DFT results

defect chalcopyrite ZnGa2Te4 in I-4 | QSGW | minimum direct band gap (QSGW): 2.48 eV [experimental value: band gap 1.35 eV (defect chalcopyrite, 298 K, structure uncertain)]
Ba2InSbO6 in Fm-3m, no. 225 | r²SCANh | computed band gap: 2.64 eV
C15 TiCr2 (210) surface, non-spin-polarized | r2SCAN meta-GGA | workfunction: 3.87 eV
SrBi4Ti4O15 (311) surface in Cmcm, no. 63 | r2SCAN meta-GGA (remark: perhaps lowered by a distortion) | surface energy per unit area: 0.86 J m-2
V5Ge2B (411) surface in I4/mcm, no. 140 | r2SCAN meta-GGA | workfunction: 4.23 eV
Cs2AgZn2 in R-3m, no. 166 | r²SCAN+rVV10 | mean atomic volume: 40.4 Å³ per atom
V2Si2O7 in P-1, temperature: 300 | Boltzmann equation in the hybrid HSE06 (remark: without scattering by spins) | average κL at 300 K (HSE06, BTE): 6.37 W/(m·K) | lattice contribution to the thermal conductivity at 300 K, minimized over direction (Boltzmann equation, HSE06 hybrid functional): 6.20 W/(m·K) | ratio of κL along the most conductive direction to that along the least conductive at 300 K (Boltzmann transport, HSE06): 1.05
Ba3In2Te2S4 in Imm2, no. 44, temperature: 900, bands: hse06, carriers: holes, doping: 19 | strained cells' levels (r²SCAN, without spin-orbit coupling) | deformation potential constant for holes: 1.9 eV
Cu2MnSe4 in P-3m1, no. 164 | DFT (PBEsol) | phonon-limited electrical resistivity at 300 K in the lowest-resistivity direction: 40.30 micro-ohm cm | mean spin polarisation of the phonon-limited current: -56 % | unsigned mean current spin polarisation with phonon scattering alone: 56 % | largest phonon-limited transport spin polarisation along any direction: 69 %
cubic BaSnO3 | QSGW with the vertex | Eg (QSGW with vertex corrections): 3.85 eV | minimum direct band gap from QSGW with vertex corrections: 4.24 eV [experimental value: band gap 2.97 eV (cubic perovskite, single crystal, 300 K, STEM-EELS), smallest direct gap 3.1 eV (cubic perovskite, single crystal, optical transmission)]
CaCoGe2O6 in C2/c | r²SCAN+U (remark: without LO-TO splitting) | highest phonon wavenumber at q = 0 (without LO–TO splitting): 835 cm^-1
TiCrAs2 in Pmma | r2SCAN meta-GGA | maximum on-site magnetic moment: 3.08 Bohr magnetons | magnetic polarization J: 0.52 T | magnitude of the spin polarisation P at the Fermi energy: 23 % | energy gain of the FM state over the most stable alternative spin configuration: 11 meV per magnetic atom
Er3Tl4 in R-3 | anisotropic Eliashberg theory in r²SCAN | Tc (anisotropic Eliashberg, r2SCAN): 3.0 K
Ti2SiN in P63/mmc, no. 194 | r2SCAN meta-GGA | electrical resistivity of a square nanowire 8 nm wide at 300 K (r2SCAN, with any SOC correction): 17.5 micro-ohm cm | Drude relaxation time at 300 K (r2SCAN, with any spin-orbit correction): 15.4 fs | r2SCAN Ziman electron-phonon resistivity at 77 K, SOC-corrected where applicable: 1.14 micro-ohm cm | bare plasma frequency from the r2SCAN functional, after any correction for spin-orbit effects: 4.94 eV | phonon-limited TCR at 300 K: 0.434 % per K | ρ_max/ρ_min over directions (r2SCAN, SOC-corrected where applicable): 4.53
Ti6TlBi in Pm-3, no. 200 | r2SCAN meta-GGA | mean atomic volume: 18.7 Å³ per atom
Sr3MoO6 in R-3, no. 148 | r2SCAN meta-GGA | shear modulus: 38 GPa | E: 101 GPa
MnNi6Ge (110) surface in Fm-3m, no. 225 | r2SCAN meta-GGA | surface energy per unit area: 2.21 J m-2
Ti6InBi in Amm2 | r2SCAN meta-GGA | B0: 96 GPa
HgIn2Se4 in I-4 | r²SCAN+rVV10 | mass density: 6.20 g cm⁻³ | E_hull (compound itself excluded from the hull): -22 meV/atom | crystal binding energy relative to isolated atoms: 2.98 eV per atom [experimental value: density 6.3 g/cm³ (defect chalcopyrite)]
Rb2Cd2Si2O7 (10-10) surface in P-31m, no. 162 | r²SCAN+rVV10 | ionisation energy: 3.96 eV
YScN2 in R-3m | r²SCANh | computed band gap: 0.97 eV
VO in Pmmn, no. 59, temperature: 300, grain: 20, mass of: V, mass: 24.3 | Boltzmann equation in r²SCAN+U, with V's mass set to 24.3 (remark: without scattering by spins) | κ_lat,b(300 K) from r²SCAN+U BTE calculations with the mass of one atomic species changed: 103.80 W/(m·K) | κL along c at 300 K (r2SCAN+U BTE, modified mass for one element): 92.72 W/(m·K) | directionally averaged κL (300 K, 20 nm grains, r²SCAN+U phonon BTE, one element's mass modified): 30.46 W/(m·K)
Sr2GaTaO6 in I4/m, no. 87 | HSE06, on the structure from r²SCANh | ε∞ (HSE06): 3.98
Cu4TiTe4 in P-43m, no. 215 | r2SCAN meta-GGA | computed Eg (direct): 1.20 eV